Computed values

Q: What does HSE give for SrLaCu2O4 in Pmma?
A: The net spin moment is 0.0 μB per atom.

In experiments on CuF2 (P21/c), the volume is 11.57 Å³/atom (diffraction).
Task: estimate the r²SCAN result for monoclinic CuF2.
Answer: mean atomic volume 11 Å³/atom

Task: estimate the PBEsol+DMFT at 600 K with a fixed double counting result for Ti6CN2 in P4_2/mnm.
Answer: share of the density of states projected onto magnetic ions at the poorer gap edge in dynamical mean-field theory (0 if there is no gap or a wide band sets it) 0.00 %

Task: estimate the r²SCAN result for CeMnNi4 in F-43m.
Answer: bulk modulus B 146 GPa

Task: estimate the r2SCAN+rVV10 result for K5Ti6Te12 in P1 (remark: the magnetic order is undecided).
Answer: maximum local magnetic moment 0.90 Bohr magnetons and saturation magnetisation μ_0M_s 0.07 T

Task: estimate the r²SCAN result for Mn2Te3 (0001) in P-31c.
Answer: surface energy γ 0.3 J/m^2

Task: estimate the r²SCAN result for Li2Se in I4/mmm.
Answer: net spin moment 0.0 μB per atom

Q: What does r²SCAN give for WMnCo2 in Cmcm (NM calculation)?
A: The ρ_calc is 12.82 g/cc, the E_coh is 4.84 eV/atom and the Fermi-level density of states is 0.656 per eV per atom.